Benchmark for HgC3NH4Br2 (P-1)

Volume: calculated: PET-MAD-S 1.6+D3(BJ) (machine-learned potential) 15.19 Å³/atom; r2SCAN+D4 15.43 Å³/atom; r2SCAN+rVV10 14.89 Å³/atom; HSE06+D3(BJ) 15.2 Å³/atom; rVV10 15.28 Å³/atom; r2SCAN+D3(BJ) 15.24 Å³/atom | lab: 15.39 Å³/atom (100 K, diffraction)